Calculations on C_O in akimotoite (MgSiO₃) (1 in 42) with vdW-DF (remark: doubtful) yield a calculated maximum bandgap in the neighbourhood of the Fermi energy of 2.741 eV. As measured, undoped MgSiO3 (enstatite, Pbca) has a band gap of 8.8 eV (300 K, normal-incidence specular reflectance). Calculations on W_K in cubic KTaO₃ (1 in 8) with r2SCAN meta-GGA (remark: doubtful: the moment doesn't fit the electron count, so bands are partly filled on this k-mesh) yield a calculated maximum bandgap in the neighbourhood of the Fermi energy of 2.121 eV and a calculated HOMO-LUMO gap of 0.000 eV. As measured, undoped KTaO3 (perovskite, Pm-3m) has a band gap of 3.5 eV. With rev-vdW-DF2, we obtain for Cl_C (6-fold site) in rhombohedral Al₄C₃ (1 in 21) a calculated maximum bandgap in the neighbourhood of the Fermi energy of 0.912 eV and a calculated HOMO-LUMO gap of 0.000 eV. Measurements on undoped Al4C3 (R-3m) find a band gap of 3.0 eV (approximate value). With HISS, we obtain for Cs2GeAs2 [Ibam] a calculated maximum bandgap in the neighbourhood of the Fermi energy of 1.840 eV and a calculated HOMO-LUMO gap of 1.840 eV. Calculations on I_S (site 3 of 6) in monoclinic Bi₃InS₆ [Cm] (1 in 18) with rVV10 yield a calculated maximum bandgap in the neighbourhood of the Fermi energy of 0.770 eV and a calculated HOMO-LUMO gap of 0.000 eV. Calculations on Lu_Ta in wolframite-type ScTaO₄ (25% Lu) with DFT (PBEsol) yield a calculated maximum bandgap in the neighbourhood of the Fermi energy of 3.896 eV and a calculated HOMO-LUMO gap of 0.000 eV. With HSEsol, we obtain for Ga2B4As3Sb3 [P3m1] a calculated maximum bandgap in the neighbourhood of the Fermi energy of 0.868 eV and a calculated HOMO-LUMO gap of 0.868 eV. With HSE06 hybrid DFT, we obtain for neutral V_O (2-fold site) in orthorhombic ordered K₀.₅Na₀.₅TaO₃ [Amm2] (40-atom cell) (remark: doubtful: the moment doesn't fit the electron count, so bands are partly filled on this k-mesh) a calculated maximum bandgap in the neighbourhood of the Fermi energy of 2.731 eV, a calculated HOMO-LUMO gap of 0.000 eV, a net spin magnetization integrated over the cell of 1.5 μ_B and a maximum atom-resolved spin moment of 0.077 μ_B. Calculations on neutral V_Te (site 1 of 4) in monoclinic BiTe₂ [C2/m] (36-atom cell) with r²SCAN+D3(BJ) yield a calculated maximum bandgap in the neighbourhood of the Fermi energy of 0.586 eV and a calculated HOMO-LUMO gap of 0.586 eV. With TM, we obtain for Al_Sc in wolframite-type ScNbO₄ [P2/c] (1 in 4) a calculated maximum bandgap in the neighbourhood of the Fermi energy of 3.653 eV and a calculated HOMO-LUMO gap of 3.653 eV. As measured, ScNbO4 (P2/c) has an optical gap of 4.8 eV (from a fit with excitons, not a Tauc plot, at room temperature, by diffuse reflectance, on a powder). Calculations on Ra2MgSb2 [Ibam] with DFT-LDA yield a calculated maximum bandgap in the neighbourhood of the Fermi energy of 0.705 eV and a calculated HOMO-LUMO gap of 0.705 eV. Calculations on tetragonal RaHN [I4mm] with HSE06 hybrid DFT yield a calculated maximum bandgap in the neighbourhood of the Fermi energy of 1.892 eV and a calculated HOMO-LUMO gap of 1.892 eV. Calculations on monoclinic Ga₃Al₄N₇ [C2/m] with DD-RSH-CAM yield a calculated maximum bandgap in the neighbourhood of the Fermi energy of 4.323 eV and a calculated HOMO-LUMO gap of 4.323 eV. With DD-RSH-CAM, we obtain for a neutral H interstitial in RbYIn2Cl6 [R3] (30-atom cell) (remark: doubtful) a calculated maximum bandgap in the neighbourhood of the Fermi energy of 2.345 eV. Calculations on Rb substituting for Ba in Ba2BiTaO6 [C2/m] (1 in 8) with DFT-LDA yield a calculated maximum bandgap in the neighbourhood of the Fermi energy of 2.682 eV and a calculated HOMO-LUMO gap of 0.000 eV. In experiments on Ba2BiTaO6 (R-3), the band gap is 3.2 eV (film, 40 nm, optical absorption). With BLYP, we obtain for In_Cu in 2H-ScCuO₂ [P6₃/mmc] (1 in 8) a calculated maximum bandgap in the neighbourhood of the Fermi energy of 1.109 eV and a calculated HOMO-LUMO gap of 1.109 eV. Experimentally, undoped ScCuO2 (phase not stated) has an optical gap of 3.3 eV. Calculations on Sr_Ba in cubic BaB₆ [Pm3̄m] (1 in 8) with HSE06 hybrid DFT yield a calculated maximum bandgap in the neighbourhood of the Fermi energy of 0.381 eV and a calculated HOMO-LUMO gap of 0.381 eV. Calculations on neutral V_Hg (site 4 of 4) in monoclinic CdHg₄As₂I₄ [P2₁] (44-atom cell) with DD-RSH-CAM yield a calculated maximum bandgap in the neighbourhood of the Fermi energy of 1.408 eV and a calculated HOMO-LUMO gap of 0.392 eV. Calculations on K substituting for Rb in CsRbAgSb [P21/m] (1 in 8) with DFT (PBEsol) yield a calculated maximum bandgap in the neighbourhood of the Fermi energy of 1.106 eV and a calculated HOMO-LUMO gap of 1.106 eV. Calculations on neutral V_In in monoclinic In₂STe₂ [Cm] (35-atom cell) with r²SCAN+D4 (remark: doubtful: the cell, or its vacuum, may be too small for this result) yield a calculated maximum bandgap in the neighbourhood of the Fermi energy of 1.163 eV and a calculated HOMO-LUMO gap of 0.211 eV. Calculations on neutral Te_Se in orthorhombic ordered CdSe₀.₄Te₀.₆ [Imm2] (30-atom cell) with DFT (PBEsol) yield a calculated maximum bandgap in the neighbourhood of the Fermi energy of 0.491 eV and a calculated HOMO-LUMO gap of 0.491 eV. When undoped CdSe0.4Te0.6 (alloy) is measured, the band gap is 1.32 eV (minimum of gap versus composition). With DFT-LDA, we obtain for Br_S in orthorhombic SiS₂ [Ibam] (1 in 32) (remark: doubtful: it relaxed to a cell whose proportions differ from the given one's by over 8%) a calculated maximum bandgap in the neighbourhood of the Fermi energy of 1.924 eV and a calculated HOMO-LUMO gap of 0.000 eV. With DD-RSH-CAM, we obtain for Bi_Si in beta-K2SO4-type Ba₂SiO₄ (1 in 4) (remark: doubtful) a calculated maximum bandgap in the neighbourhood of the Fermi energy of 3.858 eV. Calculations on a neutral Bi vacancy in NiBiAsO5 [P-1] (32-atom cell) with HSE06 hybrid DFT (remark: doubtful) yield a calculated maximum bandgap in the neighbourhood of the Fermi energy of 1.536 eV. With r²SCANh, we obtain for B_Al (site 1 of 2) in monoclinic In₅Al₂Sb₇ [Cm] (1 in 6) a calculated maximum bandgap in the neighbourhood of the Fermi energy of 0.494 eV and a calculated HOMO-LUMO gap of 0.494 eV. Calculations on Al_Sn (site 2 of 2) in monoclinic SnTaO₃ [C2] (1 in 6) with HSE06 hybrid DFT (remark: doubtful) yield a calculated maximum bandgap in the neighbourhood of the Fermi energy of 0.872 eV, a net spin magnetization integrated over the cell of 0.000 μ_B and a maximum atom-resolved spin moment of 0.000 μ_B. With HSE12, we obtain for rhombohedral Ba₃Ta₂O₈ [R3̄m] a calculated maximum bandgap in the neighbourhood of the Fermi energy of 6.546 eV and a calculated HOMO-LUMO gap of 6.546 eV. With r²SCAN+rVV10, we obtain for neutral Seᵢ in monoclinic K₂Y₄Cu₄Se₉ [C2/m] (38-atom cell) a calculated maximum bandgap in the neighbourhood of the Fermi energy of 1.250 eV and a calculated HOMO-LUMO gap of 1.250 eV. With B3PW91, we obtain for Bi substituting for Sb in B5P2AsSb2 [C2] (1 in 8) a calculated maximum bandgap in the neighbourhood of the Fermi energy of 2.144 eV and a calculated HOMO-LUMO gap of 2.144 eV. Calculations on neutral V_I (site 2 of 2) in rhombohedral ThOI₂ [R3m] (28-atom cell) with TPSSh yield a calculated maximum bandgap in the neighbourhood of the Fermi energy of 1.861 eV and a maximum atom-resolved spin moment of 0.084 μ_B. Calculations on tetragonal Ba₂MgGe₂O₇ [P4̄2₁m] with PBE0 yield a calculated maximum bandgap in the neighbourhood of the Fermi energy of 6.268 eV and a calculated HOMO-LUMO gap of 6.268 eV. With AK13, we obtain for tetragonal ordered LiIn₀.₅Al₀.₅Se₂ [I4̄2m] a calculated maximum bandgap in the neighbourhood of the Fermi energy of 2.756 eV and a calculated HOMO-LUMO gap of 2.756 eV.